[HSE06] cubic ZnRhSb (F-43m), (1 1 0) slab, film thickness 17.1 Å: computed band gap = 0.0 eV
[LDA] monoclinic Bi3SnAsS7 (Cm): computed band gap = 0.0 eV
[HSE06] BaCuSe2, (001) film, about 9 Å thick (on the ordered crystal's own axes): computed band gap = 0.0 eV
[HSE06] tetragonal NiNb (P4/nmm): computed band gap = 0.0 eV
[N12] orthorhombic Co2IrCr (Cmcm), (0 0 1) slab, film thickness 8.0 Å (remark: doubtful): computed band gap = 0.0 eV
[HISS] Fe6Ga2B (P-62m): computed band gap = 0.0 eV
[r2SCAN+SOC] orthorhombic Mo3NbC4 (Fmm2): computed band gap = 0.0 eV
[PBEsol] tetragonal Ni4Co2Zr (I4/mmm): computed band gap = 0.0 eV
[HSE06] monoclinic BiLuYSbO8 (C2): computed band gap = 2.9 eV
[PBEsol] Mg5Zr4 (I4/mmm), (100) surface, 9.8 Å film: computed band gap = 0.0 eV
[PBEsol] trigonal TiBaSe3 (P3m1), (11-20) slab, film thickness 6.8 Å: computed band gap = 1.3 eV [measured: bulk TiBaSe3 (P31c): band gap = 0.2 eV (lowest absorption edge in polarised infrared transmission)]
[r2SCAN] orthorhombic Ni2CoMoSi5 (Imm2): computed band gap = 0.0 eV
[PBEsol] trigonal MgCa2BaSi2O8 (P-3): computed band gap = 5.2 eV
[HSE06] L10 IrTa, (1 1 0) slab, film thickness 10.1 Å: computed band gap = 0.0 eV
[optB88-vdW] monoclinic Bi2In3Sr2 (C2/m), (1 1 0) slab, film thickness 14.2 Å: computed band gap = 0.0 eV
[HSE06] trigonal In4NP3 (P3m1), (11-20) slab, film thickness 4.0 Å: computed band gap = 2.7 eV